First-principles data

Q: What does GGA-PBEsol give for Cu5Sn intermetallic (space group R32, No. 155)?
A: The lowest optical phonon at the zone centre (negative if imaginary) is 79.71 cm⁻¹.

Task: estimate the GGA-PBEsol result for Ca2Ag6AlGa3 (space group P-6m2).
Answer: formation energy -0.27 eV/atom

Q: What does r²SCAN give for Hf2CrIn (space group P4/mmm) (+0.8% uniaxial strain along [100])?
A: The volume is 19.0 Å³/atom.

Q: What does PBEsol+DMFT give for FeNi3 (space group P4/mmm) (remark: not the ground state)?
A: The largest lasting moment of a d shell in the paramagnet is 2.522 μB and the largest instantaneous moment of a d shell is 2.745 μB.

Task: estimate the GGA-PBEsol result for Al2AuZn3 intermetallic (space group R-3m, No. 166) (cell parameters taken from Mg2AuZn3).
Answer: density of states within about 0.2 eV of the Fermi level 0.359 states/eV per atom, Drude plasma energy (mean over directions) 9.021 eV, Drude plasma energy (in the basal plane) 8.523 eV, Drude plasma energy (along c) 9.942 eV, resistivity times mean free path, ρλ (mean over directions) 7.611 10⁻¹⁶ Ω m² and resistivity times mean free path, ρλ (in the basal plane) 8.586 10⁻¹⁶ Ω m²

Task: estimate the SevenNet-l3i5 (machine-learned potential) result for Co2Ni4In2BC (space group I4/mmm, No. 139).
Answer: lowest optical phonon at the zone centre (negative if imaginary) -51.36 cm⁻¹

Task: estimate the HSEsol result for MnAlGe (manganese aluminum germanide) (space group Pnma, No. 62).
Answer: calculated band gap 1.63 eV
When MnAlGe (P4/nmm) is measured, the band gap is 0 eV (metallic, no gap).

Q: What does HSE give for Ba2Y2AgAuSe2Te4 (space group Amm2)?
A: The calculated band gap is 1.31 eV.

Q: What does HSE give for BaCu2P4 (barium copper phosphide) (space group I4/mmm, No. 139)?
A: The lowest optical phonon at the zone centre (negative if imaginary) is 69.27 cm⁻¹.

Q: What does DFT-LDA give for Ba3SrNb2O9 (space group P-3m1)?
A: The volume is 15.0 Å³/atom.
Experimentally, Ba3SrNb2O9 (P63/mmc) has a volume of 16.33 Å³/atom (diffraction).

Q: What does GGA-PBEsol give for NiRu2Al3 intermetallic (space group P-3m1, No. 164)?
A: The resistivity from phonons at 300 K (in the basal plane) is 3.653 μΩ cm, the resistivity from phonons at 300 K (along c) is 4.200 μΩ cm, the electron-phonon coupling constant λ is 0.088 and the electrons' mean free path at 300 K is 39.79 nm.

Q: What does MACE-MPA-0 (machine-learned potential) give for La2ScInO (space group P4/mmm)?
A: The shear modulus (Hill average) is 31.56 GPa, the Young's modulus (Hill average) is 82.53 GPa, the elastic constant C11 is 117.1 GPa, the elastic constant C12 is 28.88 GPa, the elastic constant C13 is 62.44 GPa and the elastic constant C33 is 106.5 GPa.

Task: estimate the optPBE-vdW result for Zn6TiO8 (zinc titanium oxide) (space group Fm-3m, No. 225).
Answer: calculated smallest direct gap 1.346 eV

Q: What does GGA-PBEsol give for PbGe3 (space group R-3m) (on the lattice of SnGe3) (remark: without LO-TO splitting)?
A: The highest zone-center phonon frequency is 275 cm-1.

Q: What does GGA-PBEsol give for IrRh2Zn (space group I4/mmm)?
A: The bulk modulus is 267 GPa.

Task: estimate the GGA-PBEsol result for Pb2HgSn3S6 (lead mercury tin sulfide) (space group C2/m, No. 12).
Answer: shear modulus (Hill average) 22.16 GPa, Young's modulus (Hill average) 57.40 GPa, Poisson's ratio (Hill average) 0.295, longitudinal speed of sound in a polycrystal 3.390 km/s, transverse speed of sound in a polycrystal 1.829 km/s and elastic Debye temperature 209.8 K